Within r²SCAN+SOC, AlCaSi (I4₁md, No. 109) is found to have a formation energy of -0.43 eV per atom.

CaMoO₄ (calcium molybdate) (Cmcm, No. 63) was studied in r²SCAN, where its formation energy equals -2.68 eV per atom. When CaMoO4 (I41/a) is measured, the formation enthalpy is -1541.4 kJ/mol, or -2.6626 eV/atom (single crystal, 298 K).

Within OFR2, LaFBr₂ (P6₃/mmc, No. 194) (remark: doubtful: it includes the strain energy of another functional's geometry) is found to have a formation energy of -2.99 eV per atom.

TiNbTa₂S₈ (Pmm2, No. 25) was studied in r²SCAN+rVV10, where its formation energy equals -1.32 eV per atom.

CaV₂O₆ (calcium metavanadate) (C2/m, No. 12) was studied in HSE, where its formation energy equals -2.73 eV per atom. In experiments on it, the formation enthalpy is -2329 kJ/mol, or -2.682 eV/atom (298 K, Kubaschewski's thermochemical tables).

AgLiAl2Se4 (I-4) was studied in MACE-MPA-0 (machine-learned potential), where its formation energy equals -0.86 eV per atom.

Zn₂CdBeS₄ (R3m, No. 160) was studied in MACE-MPA-0 (machine-learned potential), where its formation energy equals -0.76 eV per atom.

NbHf₂N₂ (R3̄m, No. 166) was studied in r²SCAN, where its formation energy equals -1.29 eV per atom.

Within r²SCAN-L, RuSF (P3m1, No. 156) (remark: doubtful: it includes the strain energy of another functional's geometry) is found to have a formation energy of -0.96 eV per atom.

TaZr₅C₂N₄ (P6̄m2, No. 187) was studied in GGA-PBEsol, where its formation energy equals -1.41 eV per atom.

YLuNb2O8 (Cm) was studied in r²SCAN+D3(BJ)-ATM, where its formation energy equals -3.36 eV per atom.

Rb2SnCl2I4 (C2/m) was studied in GGA-PBEsol, where its formation energy equals -1.23 eV per atom.

MgZr3 (Pmm2) was studied in r²SCAN+SOC, where its formation energy equals 0.08 eV per atom.

Within r²SCAN+SOC, In₂B₂AsSb₃ (P4̄m2, No. 115) is found to have a formation energy of 0.20 eV per atom.

Within r²SCAN+D3(BJ), La2HfN (Immm) is found to have a formation energy of -0.81 eV per atom.

Within SevenNet-l3i5 (machine-learned potential), Sr3Y4O9 (R3) is found to have a formation energy of -3.20 eV per atom.